compound; symmetry; case; experiment; functional; remark; result
PbZnTe2; I4/mcm; 1 GPa; -; DFT-PBEsol; -; "lattice constant a 7.809 Å; lattice constant c 6.955 Å; density 8.267 g/cm³; mean distance to the nearest neighbour 2.837 Å; shortest distance from Zn to its first shell of neighbours 2.668 Å; longest distance from Zn to its first shell of neighbours 2.668 Å"
gallium nitride; -; -; Debye temperature 600 K (wurtzite); DFT-PBEsol; -; elastic Debye temperature 615.9 K
GeSc2Se2Te2; I-4m2; -; -; TPSS; doubtful: it includes the strain energy of another functional's geometry; formation energy -1.05 eV/atom
ordered W0.5Mo0.5O2; P-6m2; +1% [1-100] uniaxial strain; -; DFT (LDA); -; "energy relative to the unstrained cell 1.586 meV/atom; uniaxial stress, positive in tension 4.704 GPa"
10H-zinc sulfide; -; +1.6% biaxial strain in (0001), no Poisson relaxation; unstrained ZnS (zincblende, F-43m): band gap 3.8 eV (direct); TASK; -; calculated smallest direct gap 3.653 eV
cubic TiS2; Fd-3m; -; -; GFN1-xTB (tight binding); -; "shear modulus (Hill average) 18.58 GPa; Young's modulus (Hill average) 46.31 GPa; elastic constant C11 47.14 GPa; elastic constant C12 22.05 GPa; elastic constant C44 24.17 GPa"
wurtzite magnesium oxide; -; -; MgO (Fm-3m): volume 9.34 Å³/atom (296 K, diffraction); DFT-PBE; -; volume 12.2 Å³/atom
BaCoOSe; Cmcm; biaxially strained by +2.4% in the (001) plane; -; DFT-PBEsol; -; "lattice constant a 4.137 Å; lattice constant b 13.11 Å; lattice constant c 6.060 Å; density 5.887 g/cm³; mean distance to the nearest neighbour 2.288 Å; shortest distance from Se to its first shell of neighbours 2.443 Å"